{"compound": "Zr4Al2SbP", "space_group": "Pm", "system": "+3% biaxial strain in the (001) plane", "method": "PBEsol", "length of lattice vector a [Å]": 5.597, "b [Å]": 4.002, "c [Å]": 7.027, "theoretical density [g/cc]": 6.030, "average nearest-neighbor distance [Å]": 2.712, "shortest center-to-vertex distance in the P coordination polyhedron [Å]": 2.580}
{"compound": "CoNaSi2O6", "space_group": "C2/c", "method": "PBE+U", "formation energy per atom [eV atom⁻¹]": -2.58}
{"compound": "Bh PtCo", "space_group": "P-6m2", "observed": "PtCo (P4/mmm): ordered moment = 1.7 μB (powder, for Co, neutron diffraction)", "method": "LDA", "mean density of states in a window of roughly ±0.2 eV centred on EF [states/eV per atom]": 0.984, "Fermi-surface average of vF [10⁵ m/s]": 3.734, "spin polarisation near the Fermi level [%]": -62.55, "largest atomic spin magnetic moment [μB]": 1.916}
{"compound": "InAg", "space_group": "P3m1", "system": "+1.6% axial strain in the [0001] direction", "method": "r2SCAN", "Fermi-surface average of vF [10⁵ m/s]": 9.854, "elastic strain energy [meV atom⁻¹]": 1.137, "uniaxial tensile stress (negative in compression) [GPa]": 0.666}
{"compound": "ReNa4N2S", "space_group": "P4/mmm", "method": "MACE-MPA-0 (machine-learned potential)", "c11 [GPa]": 207.5, "c12 [GPa]": 47.93, "c13 [GPa]": 16.97, "c33 [GPa]": 60.88, "c44 [GPa]": -59.87}
{"compound": "Sr3MgNb2O9", "space_group": "P-3m1", "system": "+1% uniaxial strain along [11-20], other dimensions held", "method": "SCAN", "remark": "doubtful: it includes the strain energy of another functional's geometry", "elastic strain energy [meV atom⁻¹]": 2.365}
{"compound": "Sr2SeSO2", "space_group": "Cc", "system": "(001) biaxial strain, ε = +3%", "method": "PBE", "computed VBM–CBM gap [eV]": 1.42}
{"compound": "gallium telluride", "system": "2D sheet, +1% in-plane biaxial strain", "method": "PET-MAD-S 1.6 (machine-learned potential)", "elastic strain energy [meV atom⁻¹]": 1.666, "average in-plane stress σ2D (+ tensile, − compressive) [N/m]": 0.722}
{"compound": "PtHfS2Te2", "system": "2D sheet, uniaxial Δa/a0 = +1.5% at fixed transverse dimensions, with a the shortest lattice vector", "method": "PBE", "average nearest-neighbor distance [Å]": 2.573, "vertical distance between the top and bottom atoms [Å]": 3.755, "shortest center-to-vertex distance in the Hf coordination polyhedron [Å]": 2.542, "longest Hf bond length in the first coordination shell [Å]": 2.542}
{"compound": "GaInAsBi", "space_group": "Pmm2", "method": "PBEsol", "lowest zone-center optical phonon frequency (negative if imaginary) [cm-1]": 29.68}
{"compound": "OsNa4N2S", "space_group": "P4/mmm", "method": "MACE-MPA-0 (machine-learned potential)", "lowest zone-center optical phonon frequency (negative if imaginary) [cm-1]": 29.83}
{"compound": "Hf10FeSb5", "space_group": "I422", "method": "PBE", "magnetic moment per atom [μB per atom]": 0.08}